First-principles data

Compound & Symmetry & System & Functional & Volume [Å³ per atom] & experimental value \\
\hline
In$_3$GaTeS$_3$ & Pm & +1% biaxial strain in the (001) plane & DFT-r2SCAN & 26.6 & - \\
Sc$_2$As (scandium arsenide) & P4/nmm & - & DFT-r2SCAN & 19.8 & - \\
Ba$_2$ZrTiO$_6$ (barium zirconium titanium oxide) & Fm-3m & - & DFT-PBEsol & 13.5 & - \\
In$_2$GaAl$_3$Sb$_6$ (indium gallium aluminum antimonide) & P3m1 & - & DFT-PBEsol & 30.8 & - \\
Ir-Rh-Pt compound IrRhPt$_{10}$ & C2/m & - & PET-MAD-S 1.6 (machine-learned potential) & 15.1 & - \\
Ni-Pt compound Ni$_2$Pt & P-3m1 & - & PET-OMat-S (machine-learned potential) & 12.7 & - \\
Rb$_3$BAs$_2$ & C2/c & - & DFT-PBEsol & 33.6 & volume = 34.62 Å³/atom (diffraction) \\
YInO$_3$ (yttrium indium oxide) & Cm & - & SevenNet-0+D3(BJ) (machine-learned potential) & 13.3 & YInO3 (P63cm): volume = 13.86 Å³/atom (diffraction) \\